First-principles data

MoWTa2N4 (P3m1) / LDA / density of states within about 0.2 eV of the Fermi energy: 0.293 states/eV per atom
PtNp (Cmcm), ε_biax = +3% in the (001) plane / r2SCAN / total magnetic moment per atom: 2.1 μB/atom
OsCaF6 (R-3m) / HSE06 / cell volume per atom: 13 A^3/atom
Zr3SiO (Cmcm) / r2SCAN / density of states within about 0.2 eV of the Fermi energy: 0.322 states/eV per atom
AlCs2H5 (P4/mmm) / mBEEF / ΔHf: -0.3 eV per atom
Fe2CrTiTa4 (P4/mmm) / MACE-MPA-0 (machine-learned potential) / ΔHf: -0.1 eV per atom
X2-Sc2SiO5 (C2/c), ε_biax = +0.75% in the (001) plane / r2SCAN / cell volume per atom: 12 A^3/atom
Cu2Sc2Sr3O5Se2 (I4/mmm) / r2SCAN / mh* (harmonic average over directions): 0.954 m_0
AlHf3As (Cmcm) / LDA (remark: doubtful: it includes the strain energy of another functional's geometry) / ΔHf: -0.4 eV per atom
AlPtCoTi (I-4m2) / SOGGA11 / density of states within about 0.2 eV of the Fermi energy: 0.577 states/eV per atom / average Fermi velocity: 2.163 10⁵ m/s
Pb2Te5 (C2/m) / r2SCAN / cell volume per atom: 38 A^3/atom
Ni5Ti3 (Cmmm) / PBEsol / ΔHf: -0.4 eV per atom
chalcopyrite CdGeP2 (I-42d), ε_biax = +0.8% in the (110) plane / HSE06 / cell volume per atom: 23 A^3/atom [experiment: unstrained CdGeP2 (I-42d): volume 22.15 Å³/atom (diffraction)]
BiAm (R-3m) / PBEsol / ΔHf: -0.6 eV per atom
YNi4B (P6/mmm), -0.5% biaxial strain in the (0001) plane / r2SCAN / cell volume per atom: 12 A^3/atom
BiSb5Te9 (P3m1) / r2SCAN / theoretical direct band gap: 0.336 eV
ZnTiCl6 (Fm-3m) / PBEsol+U (remark: doubtful) / electron band mass: 1.64 m_0
Sn2Zn2Sr3 (Immm), ε_biax = -3% in the (001) plane / r2SCAN / cell volume per atom: 30 A^3/atom
ZrSi5C6 (P-4m2) / GFN1-xTB (tight binding) (remark: doubtful) / mh* (harmonic average over directions): 1.371 m_0
CoPt2Y2 (Immm), under an applied pressure of 15 GPa / PBEsol / lattice constant a: 4.146 angstrom / cell length b: 5.259 angstrom / length of lattice vector c: 8.020 angstrom / D_calc: 11.90 g/cm³ / average nearest-neighbour interatomic distance: 2.587 angstrom / mean Pt-site bond distance (CN = 10): 2.738 angstrom
GeSb2S4 (R-3m) / revTPSS (remark: doubtful: it includes the strain energy of another functional's geometry) / total-energy difference E − E_I-4m2: 85.15 meV per atom
double perovskite Sr2AlTaO6 (Fm-3m), -2% uniaxial strain along [110] / TPSSh / theoretical direct band gap: 4.465 eV / median optical excitation energy: 10.45 eV
AgZr2 (Cmmm) / PBEsol / cell volume per atom: 20 A^3/atom [experiment: AgZr2 (I4/mmm): volume 21.08 Å³/atom (diffraction)]
In4Rh2YLa (C2/m) / PBEsol / density of states within about 0.4 eV of the Fermi energy: 0.510 states/eV per atom
anatase-type ZrO2 (I4_1/amd) / N12 / total-energy difference E − E_Pbcn: -17.62 meV per atom
CdPb5Se3Te3 (P3m1), under biaxial strain of -4.5% in the (11-20) plane, other dimensions fixed / r2SCAN / electron band mass: 0.19 m_0
Sn3Ge3STe5 (Cm) / PET-OMAD-S (machine-learned potential) / cell volume per atom: 27 A^3/atom
TiSn2TaO6 (Fm-3m) / r2SCAN / density of states within about 0.2 eV of the Fermi energy: 0.349 states/eV per atom
Al5CuPtCo (P4mm) / PET-OMat-S (machine-learned potential) / isotropic shear modulus μ (Hill approximation): 31.98 GPa / polycrystalline Young's modulus (Hill): 88.06 GPa / single-crystal elastic constant C11: 141.9 GPa / single-crystal elastic constant C12: 106.2 GPa / single-crystal elastic constant C13: 102.7 GPa / single-crystal elastic constant C33: 168.3 GPa
NbMnPd6 (P4/mmm), at 10 GPa / PBEsol / density of states within about 0.2 eV of the Fermi energy: 0.333 states/eV per atom / spin polarisation of the electronic states near the Fermi level: 30.95 % / isotropic shear modulus μ (Hill approximation): 106.7 GPa / polycrystalline Young's modulus (Hill): 280.3 GPa / single-crystal elastic constant C11: 344.1 GPa / single-crystal elastic constant C12: 208.5 GPa
ZrScMg (I4mm) / MS0 / density of states within about 0.2 eV of the Fermi energy: 0.766 states/eV per atom / average Fermi velocity: 2.713 10⁵ m/s
Al4MoLa (Pmma), keeping the LaFeAl4 lattice / r2SCAN / average nearest-neighbour interatomic distance: 2.614 angstrom / mean Mo-site bond distance (CN = 8): 2.592 angstrom